| formula | symmetry | system | method | remark | result | experiment |
|---|---|---|---|---|---|---|
| RuBe2H6 | R-3 | - | r2SCANh | - | calculated band gap 4.34 eV | - |
| tetragonal Ca₆CoCr₅O₂₄ | No. 119 | - | r2SCAN+U | - | volume 13.6 Å³/atom | - |
| tetragonal Zn₂SnSiAs₄ | No. 82 | hydrogen interstitial | the study of a defect (r2SCAN, against HSE06's band edges) | - | defect's formation energy in mid-gap, under the growth that favours it 1.76 eV | - |
| tetragonal BaAc₂S₄ | No. 122 | neutral sulfur vacancy, S-rich | r2SCAN+rVV10 | - | defect formation energy 4.93 eV | - |
| PbCu12Zn6Ge5S24 | C2 | gap: own, wavelength: 589, thickness: 500 | r2SCAN with independent particles and r2SCANh's gap, at long wavelengths | - | long-wave refractive index by independent particles 2.90; long-wave birefringence by independent particles 0.011 | - |
| (100)-oriented tetragonal LiCu₂TaS₄ surface | No. 111 | against: water | r2SCAN+rVV10 | - | semilocal ionisation energy 4.90 eV; semilocal electron affinity 2.87 eV | - |
| hexagonal La₆RuGa₂ | No. 189 | - | r2SCAN | - | density 6.81 g/cm³; cohesive energy 4.36 eV/atom; states at Fermi level 0.934 per eV per atom | - |
| tetragonal Ti₂TaNbC₄ | No. 119 | - | r2SCAN | - | density 8.12 g/cm³; energy above competing phases 0 meV/atom; cohesive energy 7.65 eV/atom; states at Fermi level 0.27 per eV per atom | - |
| orthorhombic Sc₁₆Al₅N₁₂ | No. 51 | - | r2SCAN | - | bulk modulus 149 GPa | - |
| orthorhombic NaB₉As₂P₈ | No. 21 | - | r2SCAN | - | net moment 0.00 μB/atom | - |
| D022 NbAl₃ | - | - | r2SCAN+rVV10 | - | bulk modulus 138 GPa | - |
| (112)-oriented orthorhombic K₃RhHfSb₃F₂₄ surface | No. 25 | - | r2SCAN | may be polar | surface energy 0.18 J/m2 | - |
| Gd2MgNiO6 | P21/c | - | r2SCAN | - | volume 10.9 Å³/atom | - |
| hexagonal TiTa₂B₆ | No. 191 | - | r2SCAN | - | energy of formation -0.85 eV/atom | - |
| tetragonal PaCu₂Si₂ | No. 139 | - | r2SCAN | - | energy of formation -0.45 eV/atom | - |
| Ni2Rh3Pt3 | Im-3m | (111) surface | r2SCAN | - | work function 5.14 eV | - |
| (001)-oriented tetragonal LiThB₄C₄ surface | No. 128 | - | r2SCAN | on (001), next to Th | barrier to splitting gaseous CH4 in r2SCAN 0.64 eV; barrier to splitting adsorbed CH4 in r2SCAN 0.88 eV; transition-state energy for splitting CH4 in r2SCAN 0.64 eV | - |
| (H3O)LiSO4 | Pna21 | - | r2SCAN | - | shear modulus 16 GPa; Young's modulus 41 GPa | - |
| Al2Hf2O7 | Fd-3m | - | r2SCAN | - | net moment 0.00 μB/atom | - |
| L10 FePt | P4/mmm | - | r2SCAN | - | volume 13.9 Å³/atom | volume = 13.80 Å³/atom (diffraction) |
| (22-41)-oriented hexagonal Ti₃O surface | No. 191 | - | r2SCAN | - | surface energy 2.22 J/m2 | - |
| tetragonal AgTh₂V₃O₁₂ | No. 141 | - | G0W0@r2SCAN, before the exciton | - | calculated band gap by G0W0, before the exciton 3.32 eV | - |
| rhombohedral Ba₂Sr₂Ga₂TiTeO₁₂ | No. 166 | - | r2SCAN | - | bulk modulus 154 GPa | - |
| tetragonal ThRu₂Si₂ | No. 139 | - | r2SCAN+rVV10 | - | net moment 0.00 μB/atom | - |